DFT results

caesium tetraiodoferrate(III) (CsFeI4) (#88) by r²SCAN+U+rVV10 -> magnetic moment 0.0 μB per atom
Dy3ScS6 (#146) by r2SCAN -> formation energy -2.3 eV per atom
KAuTe (Cmme) by HSE06 -> computed band gap 2.3 eV
iron(II) pyrophosphate (Fe2P2O7) (#15) by r²SCAN+U -> volume 17 Å³ per atom; vs lab value: Fe2P2O7 (P21/c): volume = 11.11 Å³/atom (298 K, diffraction)